{"compound": "Sn4Se2TeS", "space_group": "C2/m", "method": "DFT-PBEsol", "volume per atom [Å3/atom]": 26.7}
{"compound": "K3GaO3", "space_group": "C2/m", "system": "barium-on-potassium substitution (6-fold site), 1 in 12", "method": "DFT-PBEsol", "length of lattice vector a [Å]": 7.151, "b lattice parameter [Å]": 11.23, "c-axis length [Å]": 6.472, "volumetric strain based on volume per atom [%]": 3.565}
{"compound": "huanzalaite (MgWO4)", "system": "(010) facet, 11.5 Å film", "method": "DFT-PBEsol", "remark": "doubtful: it includes the strain energy of another functional's geometry", "surface energy γ [J m⁻²]": 0.65}
{"compound": "Nb4S3Se5", "space_group": "P3m1", "system": "chlorine-on-selenium substitution (site 5 of 5), 1 in 15", "method": "PBE+D3(BJ)", "remark": "doubtful", "DOS within ~0.4 eV of E_F [states/eV per atom]": 0.680}
{"compound": "InAl3C3", "space_group": "P-6m2", "system": "lead-on-indium substitution, 1 in 4", "method": "vdW-DF-C09", "remark": "doubtful: it includes the strain energy of another functional's geometry", "energy of substitution [eV]": 0.62}
{"compound": "In4AlN5", "space_group": "C2/m", "system": "(110) facet, 6.1 Å film", "method": "DFT-PBEsol", "E_vac − E_F [eV]": 4.77}
{"compound": "CoPt", "system": "(11-20) film, about 8 Å thick ({110} on the underlying cubic axes)", "method": "DFT-r2SCAN", "total magnetic moment per atom [μB per atom]": 1.21}
{"compound": "wurtzite AlSb", "space_group": "P63mc", "system": "(11-20) facet, 10.9 Å film", "method": "DFT-PBEsol", "IP [eV]": 5.01, "measured": "AlSb (phase not stated): ionisation energy = 5.22 eV (photothreshold)"}
{"compound": "TaW2Mo2", "space_group": "C2/m", "method": "DFT (LDA)", "DOS within ~0.2 eV of E_F [states/eV per atom]": 0.447}
{"compound": "WMoSi4", "space_group": "C2/m", "method": "DFT-PBEsol", "volume per atom [Å3/atom]": 13.3}
{"compound": "2H-WSSe", "system": "two-dimensional crystal, 2 layers", "method": "DFT-r2SCAN", "remark": "doubtful", "electron affinity (EA) [eV]": 4.82}
{"compound": "TiWC", "space_group": "P3m1", "method": "DFT-PBE", "length of lattice vector a [Å]": 3.008, "c-axis length [Å]": 4.833, "mass per unit volume [g/cc]": 10.68, "average nearest-neighbor distance [Å]": 2.122, "shortest interatomic distance [Å]": 2.117}
{"compound": "InBi", "space_group": "P4/nmm", "method": "MACE-MPA-0 (machine-learned potential)", "volume per atom [Å3/atom]": 31.8, "measured": "volume = 29.88 Å³/atom (diffraction)"}
{"compound": "Ta2W2Mo", "space_group": "Cm", "system": "(010) surface, 4.5 Å film", "method": "DFT-PBEsol", "E_vac − E_F [eV]": 4.65}
{"compound": "Hf2Sn2S5Se3", "space_group": "Pm", "method": "PET-OMAD-S (machine-learned potential)", "remark": "doubtful: it includes the strain energy of another functional's geometry", "formation energy per atom [eV/atom]": -0.91}
{"compound": "tetragonal Fe2B", "space_group": "I4/mcm", "system": "(101) facet, 4.8 Å film", "method": "DFT-PBEsol", "surface energy γ [J m⁻²]": 3.11}